BaSrZr2O6 in P4/mmm, superlattice, 1/1 stacking; rigid-ion Morse (force field); average volume per atom: 14.6 Å^3/atom
YMnCo in Imma; MACE-MPA-0 (machine-learned potential); average volume per atom: 16.3 Å^3/atom
Mo2W2SeTe7 in Pm, superlattice, 1/1 stacking; rev-vdW-DF2; average volume per atom: 24.8 Å^3/atom
PdRuCo8 in P2/m, superlattice, 1/1 stacking; MACE-MPA-0 (machine-learned potential); average volume per atom: 11.8 Å^3/atom
Hf2MoWN4 in P-6m2, 1 + 1 superlattice; PET-MAD-S 1.6 (machine-learned potential); average volume per atom: 10.6 Å^3/atom
Nb2AsP in Pmm2, 1 + 1 superlattice; DFT (PBEsol); average volume per atom: 16.3 Å^3/atom
PtNiCu in P3m1; DFT (PBEsol); average volume per atom: 12.6 Å^3/atom
WMoP2SbAs in Cm, superlattice, 1/1 stacking; MACE-MPA-0 (machine-learned potential); average volume per atom: 17.1 Å^3/atom
Mo4NiPtAg2 in Pmm2, 1 + 1 superlattice; DFT (PBEsol); average volume per atom: 14.8 Å^3/atom
ThZn2 in P6/mmm; DFT (r2SCAN); average volume per atom: 21.5 Å^3/atom; vs measured: volume = 21.23 Å³/atom (diffraction)
Mg3Sn3S4Se2 in P2/c, superlattice, 2/2 stacking; DFT (PBE); average volume per atom: 22.8 Å^3/atom
CaPbSn2F4I4 in P4mm, superlattice, 2/2 stacking; rev-vdW-DF2; average volume per atom: 25.5 Å^3/atom
TaNbCN in Pmm2, 1 + 1 superlattice; DFT (PBE); average volume per atom: 11.2 Å^3/atom
Pt in Fm-3m; DFT (PBE); average volume per atom: 15.6 Å^3/atom; vs measured: volume = 15.09 Å³/atom (diffraction)
Co2NiPdGeSi3 in Pm, superlattice, 2/2 stacking; DFT (PBEsol); average volume per atom: 12.6 Å^3/atom
ZrMoN2 in P-6m2; PET-MAD-S 1.6 (machine-learned potential); average volume per atom: 12.8 Å^3/atom